Computed values

- Ti$_6$AlN$_7$ [C2/m]: SevenNet-0 (machine-learned potential) bulk modulus 294 GPa
- stannite-type CoCu₂SiS₄, biaxially strained by +0.8% in the (001) plane: r2SCAN meta-GGA lattice constant a 5.227 Å, lattice constant c 10.33 Å, density 4.028 g/cm³, mean distance to the nearest neighbour 2.207 Å, shortest distance from S to its first shell of neighbours 2.158 Å, longest distance from S to its first shell of neighbours 2.311 Å [measured: unstrained CoCu2SiS4 (I-42m): a = 5.264, c = 10.316 Å (X-ray powder diffraction); unstrained CoCu2SiS4 (tetragonal, I-42m): density 3.96 g/cm³ (calculated from X-ray cell)]
- La$_2$GeCl$_2$ [R$\bar{3}$m]: MACE-MPA-0+D3(BJ) (machine-learned potential) elastic constant C44 11.74 GPa, Poisson's ratio (Hill average) 0.305
- YSc4InN6 [C2/m]: r2SCAN meta-GGA (remark: doubtful) mean electron effective mass 0.40 electron masses
- PbSnSSe [Pmm2], -0.75% (001) biaxial strain: DFT (PBE) lowest optical phonon at the zone centre (negative if imaginary) 34.21 cm⁻¹
- Ag$_2$PdSn [Pm]: SevenNet-l3i5 (machine-learned potential) (remark: without LO-TO splitting) highest zone-center phonon frequency 153 cm⁻¹
- W$_2$SeTe$_3$ [Pm], +3% [010] uniaxial strain: r2SCAN+D3(BJ) longest distance from Se to its first shell of neighbours 2.693 Å, mean transverse strain -1.034 %
- Pb$_3$Si$_5$ [Pmm2]: r2SCAN+SOC density of states within about 0.2 eV of the Fermi level 0.216 states/eV per atom